Calculated properties

VReO₆ [P1]
functional: DFT (r2SCAN)
net spin moment: 0.00 μB/atom

chalcopyrite TlAgTe₂, no spin
functional: r2SCAN+rVV10
calculated density: 6.82 g/cc
E_coh per atom: 2.75 eV atom⁻¹
electronic density of states at the Fermi level N(EF): 0.01 per eV per atom

Tl₂HgTe₄ [I4̄2d]
functional: r2SCAN+rVV10
volume: 35.2 Å^3/atom

NaMnTiI₇ [P6₃mc]
functional: DFT-PBE
net spin moment: 0.00 μB/atom

ScNi₄Si [Cmmm]
functional: DFT (r2SCAN)
ΔEf: -0.58 eV atom⁻¹

LaZrGe₃ [P6₃/mmc]
functional: DFT (r2SCAN)
volume: 22.3 Å^3/atom

CsGeIO6 [P312]
functional: DFT-PBE
calculated density: 4.51 g/cc
decomposition energy (negative if stable): 26 meV/atom
E_coh per atom: 3.74 eV atom⁻¹

WBeB₄ [P6̄m2]
functional: DFT (r2SCAN)
ΔEf: -0.07 eV atom⁻¹

CoSc₄Cl₅ [C2/m]
functional: DFT (r2SCAN)
net spin moment: 0.00 μB/atom

δ-Ta2O5 [P6/mmm]
functional: DFT (r2SCAN)
calculated density: 8.31 g/cc
decomposition energy (negative if stable): 282 meV/atom
E_coh per atom: 7.11 eV atom⁻¹
experiment: Ta2O5 (phase not stated): density = 8.2 g/cm³ (given as specific gravity); Ta2O5 (rhombic): cohesive energy = 7.1745 eV per atom (0 K)

Ba₂AuSb [Fm3̄m]
functional: r2SCAN+rVV10, averaged at 300 K
⟨mh*⟩: 0.28 m0

LiAlSe2 [Pna21]
functional: r2SCAN+rVV10
volume: 22.9 Å^3/atom

Fe₂O₃ [C2]
functional: r2SCAN+U
ΔEf: -1.66 eV atom⁻¹
experiment: Fe2O3 (α, R-3c): formation enthalpy = -196.5 kcal/mol (298 K)

Li2PtF6 [P42/mnm]
functional: DFT (r2SCAN)
compression modulus: 57 GPa

LiNiF₃ [Pnma]
functional: DFT (r2SCAN)
magnetic energy difference ΔE = E_other − EFM (lowest-energy other order): -32 meV per magnetic atom

La₃AcN₂Te₃ [Cm]
functional: r2SCANh
calculated Eg (direct): 1.48 eV
calculated density: 6.74 g/cc
decomposition energy (negative if stable): 61 meV/atom

Li₂UZrSe₄ [R3̄m]
functional: DFT (r2SCAN)
ΔEf: -1.53 eV atom⁻¹

CsKSn2O3 [R32]
functional: r2SCAN+rVV10
ΔEf: -1.61 eV atom⁻¹

CsMnF₅ [Immm]
functional: r2SCAN+U
maximum atomic magnetic moment μ_max: 2.44 Bohr magnetons
Js: 0.00 T
magnetic energy difference ΔE = E_other − EFM (lowest-energy other order): -6 meV per magnetic atom

LiScPb [F4̄3m]
functional: DFT (r2SCAN)
ΔEf: -0.39 eV atom⁻¹

orthorhombic IrSi
functional: DFT (r2SCAN)
ΔEf: -0.73 eV atom⁻¹
experiment: formation enthalpy = -127.6 kJ/mol, or -0.6612 eV/atom (powder, high-temperature mixing calorimetry)

CsNaCu6S4 [Cm]
functional: DFT (r2SCAN)
ΔEf: -0.54 eV atom⁻¹

ZrRuAs [P6̄2m]
functional: r2SCAN+rVV10
volume: 16.3 Å^3/atom

BaMnS₂ [Pnma]
functional: DFT (r2SCAN)
calculated band-gap energy: 2.07 eV